BaSr3Au2O (barium strontium gold oxide) (Immm, orthorhombic) / MACE-MPA-0 (machine-learned potential) / formation energy from the elements: -1.14 eV per atom
CdSbTe2Cl (C2/m, monoclinic) / r²SCAN / formation energy from the elements: -0.51 eV per atom
AuCu3Ni2Pt6Co4 (P1, triclinic) / GGA-PBEsol / formation energy from the elements: -0.03 eV per atom
Nb6FeAs2 (niobium iron arsenide) (P-62m, hexagonal) / GGA-PBEsol / formation energy from the elements: -0.43 eV per atom
intermetallic Au3Ag3Al2 (P-62m, hexagonal) / DFT-LDA (remark: doubtful: it includes the strain energy of another functional's geometry) / formation energy from the elements: -0.25 eV per atom
La2O3 (lanthanum oxide) (Pnma, orthorhombic) / MACE-MPA-0 (machine-learned potential) / formation energy from the elements: -3.52 eV per atom [expt.: La2O3 (hexagonal, P-3m1): formation enthalpy = -428.7 kcal/mol, or -3.718 eV/atom (298.15 K)]
intermetallic AuSn (Pnma, orthorhombic) / WC (remark: doubtful: it includes the strain energy of another functional's geometry) / formation energy from the elements: -0.21 eV per atom [expt.: AuSn (P63/mmc): formation enthalpy = -30.5 kJ/mol (at 273 K, by metal solution calorimetry)]
intermetallic Mg2Ag3In (P-3m1, trigonal) / PET-MAD-S 1.6 (machine-learned potential) / formation energy from the elements: -0.18 eV per atom
intermetallic MgZnIn (P-6m2, hexagonal) / PET-OMat-S (machine-learned potential) / formation energy from the elements: -0.03 eV per atom
intermetallic RhPtNiAl3 (P4mm, tetragonal) / WC (remark: doubtful: it includes the strain energy of another functional's geometry) / formation energy from the elements: -0.88 eV per atom
Cu4Ga3AlO8 (P-3m1) / HSE / formation energy from the elements: -1.61 eV per atom
intermetallic Mg6AuZn (I4/mmm, tetragonal) / OFR2 (remark: doubtful: it includes the strain energy of another functional's geometry) / formation energy from the elements: -0.16 eV per atom
Hf2Sn (I4/mcm) / r²SCAN / formation energy from the elements: -0.33 eV per atom
Rb2SnZn2Te4 (rubidium tin zinc telluride) (C2/m, monoclinic) / PET-MAD-S 1.6 (machine-learned potential) / formation energy from the elements: -0.77 eV per atom
W5Mo2C7 (tungsten molybdenum carbide) (P-6m2, hexagonal) / HSE (remark: doubtful: it includes the strain energy of another functional's geometry) / formation energy from the elements: -0.19 eV per atom
Au4Ag5In (C2/m) / HSE (remark: doubtful: it includes the strain energy of another functional's geometry) / formation energy from the elements: -0.10 eV per atom
CsCrTe2 (R-3m) / HSE (remark: doubtful: it includes the strain energy of another functional's geometry) / formation energy from the elements: -0.79 eV per atom
intermetallic TiAgAl2 (I-4m2, tetragonal) / MACE-MPA-0 (machine-learned potential) / formation energy from the elements: -0.20 eV per atom
intermetallic Ti3NbAl12 (Im-3m, cubic) / r²SCAN / formation energy from the elements: -0.39 eV per atom
TaHfSi2C4 (P3m1, trigonal) / HSE (remark: doubtful: it includes the strain energy of another functional's geometry) / formation energy from the elements: -0.06 eV per atom
Mg2Pb3S3Se2 (R-3m) / r²SCAN / formation energy from the elements: -0.98 eV per atom
MoCrC (molybdenum chromium carbide) (P3m1, trigonal) / DFT-LDA (remark: doubtful: it includes the strain energy of another functional's geometry) / formation energy from the elements: -0.09 eV per atom
CoWP2 (cobalt tungsten phosphide) (P63/mmc, hexagonal) / DFT-LDA / formation energy from the elements: -0.65 eV per atom
andalusite (Al2SiO5) / r²SCAN+D3(BJ) / formation energy from the elements: -3.23 eV per atom [expt.: formation enthalpy = -2589.7 kJ/mol (andalusite, 298 K)]
Rh6SnPb (Cmmm) / r²SCAN / formation energy from the elements: -0.11 eV per atom
intermetallic Co6AgCu7 (Amm2, orthorhombic) / BEEF-vdW (remark: doubtful: it includes the strain energy of another functional's geometry) / formation energy from the elements: 0.18 eV per atom
AgZn2Ga (R3m) / r²SCAN+D4 / formation energy from the elements: 0.03 eV per atom
intermetallic NbCr2W2 (Cm, monoclinic) / MACE-MPA-0 (machine-learned potential) / formation energy from the elements: 0.08 eV per atom
SnBa4GeO8 (Pm, monoclinic) / HSE / formation energy from the elements: -2.43 eV per atom
Ge2C3 (Cm, monoclinic) / optB86b-vdW (remark: doubtful: it includes the strain energy of another functional's geometry) / formation energy from the elements: 0.61 eV per atom
PdAu2Sn2Sb2 (C2/m) / HSE (remark: doubtful: it includes the strain energy of another functional's geometry) / formation energy from the elements: -0.24 eV per atom
Sc6As2SeS3 (C2) / PET-OMAD-S (machine-learned potential) / formation energy from the elements: -1.80 eV per atom